Computed values

| compound | symmetry | system | theory | remark | result | measured |
|---|---|---|---|---|---|---|
| NiAl | R-3m, rhombohedral | +4.5% biaxial strain parallel to (0001) | DFT-PBEsol | - | cell length a 2.822 Å; c-axis length 11.31 Å; D_calc 5.470 g/cm³; mean nearest-neighbour distance 2.492 Å; shortest center-to-vertex distance in the Al coordination polyhedron 2.492 Å; first-shell Al bond distance (max.) 2.822 Å | unstrained NiAl (Pm-3m): density 5.88 g/cm³ |
| Hf2NTe | Pmm2, orthorhombic | - | DFT-PBE | - | formation enthalpy -0.67 eV per atom | - |
| Zr2NO | R-3m | at 5 GPa | DFT-PBEsol | - | volume 11.6 Å³ per atom | - |
| Y2HfSiO7 | Cm | on the lattice of Y2HfTiO7 | DFT-PBEsol | - | calculated Eg^dir 4.462 eV | - |
| BaPd2P2 | P4/mmm, tetragonal | - | DFT-r2SCAN | - | cell length a 4.275 Å; c-axis length 5.721 Å; D_calc 6.547 g/cm³; mean nearest-neighbour distance 2.617 Å | a = 4.256, c = 5.647 Å (CeMg2Si2 type, powder) |
| Ta2O5 | Pmmn, orthorhombic | +1.5% biaxial strain parallel to (100) | DFT-PBEsol | - | calculated E_gap 2.29 eV | unstrained Ta2O5 (phase not stated): band gap 3.9 eV |
| SnGeN2 | Ima2, orthorhombic | -0.75% biaxial strain parallel to (001) | DFT-r2SCAN | - | directional harmonic mean hole mass ⟨1/mh*⟩⁻¹ 0.575 m_e; strain energy 1.426 meV per atom; average in-plane stress (tensile positive) -1.905 GPa | - |
| Sn2SSe3 | P3m1, trigonal | with the lattice vectors of Mo2SSe3 | DFT-PBE | - | average DOS within approximately ±0.2 eV of the Fermi level 0.502 states/eV per atom | - |
| alpha-CsPbI3 | Pm-3m | - | DFT-r2SCAN | - | Poisson's ratio from the Hill-averaged bulk and shear moduli 0.298; speed of sound (longitudinal, polycrystalline) 2.412 km s⁻¹; vt (polycrystal) 1.295 km s⁻¹; Debye temperature (elastic) 115.9 K | - |
| FeCo3PtNi3 | P4mm, tetragonal | +1% uniaxial deformation along [001] | EAM (force field) | - | strain energy 0.222 meV per atom; stress along the uniaxial loading direction (positive for tension) 0.645 GPa | - |
| Pt4GeSi3 | Pm, monoclinic | - | DFT-PBE | - | average DOS within approximately ±0.2 eV of the Fermi level 0.245 states/eV per atom | - |
| ScCoSi | Pnma, orthorhombic | -1.5% uniaxial deformation along [100] | DFT-PBEsol | - | volume 14.1 Å³ per atom | - |
| TaFe2 | Fd-3m | - | revPBE | - | net magnetic moment μ 0.93 μ_B/atom | - |
| Mg3Al5 | P2/m | - | DFT-r2SCAN | - | average distance from the Mg site to its 12 nearest neighbors 2.953 Å | - |
| gamma-P3N5 | - | -3.6% biaxial strain parallel to (001) | rSCAN | - | volume 8.7 Å³ per atom | unstrained P3N5 (Imm2): volume 9.25 Å³/atom (diffraction) |
| TiRuIrAl | P4mm, tetragonal | uniaxial [110] strain of +2%, laterally clamped | DFT-r2SCAN | without LO-TO splitting | top zone-centre optical mode 407 1/cm | - |
| YNbO4 | Cmmm, orthorhombic | 7.5 GPa | PET-OMAD-S (machine-learned potential) | - | volume 12.6 Å³ per atom | YNbO4 (C2/c) at ambient pressure: volume 12.22 Å³/atom (diffraction) |
| löllingite-type RuAs2 | - | +3% biaxial strain parallel to (001) | DFT-PBE | - | first-shell Ru bond distance (max.) 2.539 Å; strain perpendicular to the (001) plane -1.405 % | - |
| Hg3ZnSSe3 | R3m, rhombohedral | - | PET-OMat-S (machine-learned potential) | - | formation enthalpy -0.30 eV per atom | - |
| L12 Fe3Ni | Pm-3m, cubic | - | DFT-PBE | - | D_calc 8.082 g/cm³; mean nearest-neighbour distance 2.542 Å; cell length a 3.596 Å; average distance from the Ni site to its 12 nearest neighbors 2.542 Å | - |
| YInN2 | P4/mmm | - | PET-MAD-S 1.6 (machine-learned potential) | - | volume 13.7 Å³ per atom | - |
| CuAu-ordered AlGaAs2 | P-4m2 | -3% biaxial strain in the (110) plane | SevenNet-0+D3(BJ) (machine-learned potential) | - | strain energy 11.88 meV per atom; average in-plane stress (tensile positive) -2.769 GPa | - |
| rock-salt ZrN | Fm-3m | - | DFT-r2SCAN | - | volume 12.1 Å³ per atom | volume 11.99 Å³/atom (diffraction) |
| 2H-Si | - | -0.5% uniaxial deformation along [1-100] | DFT (LDA) | - | lowest ω_opt(Γ) (< 0 if imaginary) 99.11 1/cm | - |